When a 2D form of InGaSSe in P6_3mc (1L) is calculated with DFT (LDA) (remark: doubtful), the VBM depth below vacuum is 6.1 eV.
We ran DFT-PBE on a slab cut parallel to the (110) plane of InP (thickness ~8 Å, As replacing the outermost P atoms) and found that its VBM depth below vacuum is 4.9 eV.
When the (001) surface of GeSi2 in C2/m (3.8 Å film, hydrogen-capped) is calculated with vdW-DF-cx, the VBM depth below vacuum is 5.0 eV.
When a (100)-oriented Ga3PAs2 surface in Imm2 (film thickness 7.9 Å) is calculated with HSE03, the VBM depth below vacuum is 5.4 eV.
We ran rev-vdW-DF2 on a 2D form of CrPSe4 in C2/m (1L) and found that its VBM depth below vacuum is 5.4 eV.
We ran r2SCAN+D3(BJ) on a 2D form of rhombohedral Bi2Se3 (3-layer-thick film) and found that its VBM depth below vacuum is 5.8 eV.
We ran DFT-PBE on a 2D form of Ga2SeS in P-3m1 (1L) (remark: doubtful) and found that its VBM depth below vacuum is 5.9 eV.
We ran r2SCAN+D3(BJ) on a 2D form of AlCl3 in C2/m (2-layer-thick film) and found that its VBM depth below vacuum is 8.2 eV.
When a sheet of Bi2Te3 in R-3m (1 layer) is calculated with vdW-DF-cx, the VBM depth below vacuum is 5.5 eV. As measured, Bi2Te3 (R-3m) has an ionisation energy of 5.3 eV (photoemission threshold).
We ran rev-vdW-DF2 on a 2D form of Ge2SSe in Pmc2_1 (4-layer-thick film) (remark: doubtful) and found that its VBM depth below vacuum is 4.5 eV. Experimentally, Ge2SSe (alloy, Pnma) has an ionisation energy of 5.6 eV (XPS).
When the (11-20) surface of MgZnO2 in P3m1 (4.9 Å film) is calculated with DFT (r2SCAN), the VBM depth below vacuum is 5.9 eV.
When the (001) surface plane of molybdomenite (PbSeO3) (film thickness 6.4 Å) is calculated with HSE06@PBE, the VBM depth below vacuum is 7.0 eV.